DFT results

## In3GaN4 [P3m1]
PET-MAD-S 1.6 (machine-learned potential) results
E_form: -0.21 eV per atom

## Al2SnO5 [Pnma]
DFT (PBEsol) results
electron effective mass: 0.35 m_0

## RuSbS [P21/c], +1.5% uniaxial strain along [010], other dimensions held
DFT (PBE) results
computed bandgap energy: 0.93 eV

## Zr2Mo2Si3Ge [Pm]
DFT (PBE) results
D(E) averaged from about 0.2 eV below to about 0.2 eV above EF: 0.760 states/eV per atom

## Li4Cd2CS2 [P4/mmm], pressurized to 1.5 GPa
DFT (PBEsol) results
atomic volume: 14.8 Å³/atom

## 4H-silver, initialized in the P63/mmc phase
MACE-MPA-0 (machine-learned potential) results
atomic volume: 18.0 Å³/atom
measured: volume 18.04 Å³/atom (diffraction)

## Ge2SbGaS5 [P3m1]
rVV10 results
remark: doubtful: the gap is so narrow that the bands may be inverted
directionally averaged hole effective mass (harmonic mean): 0.640 m_0

## lead(II) oxide, atomically thin sheet
RPBE results
electron affinity χ: 1.96 eV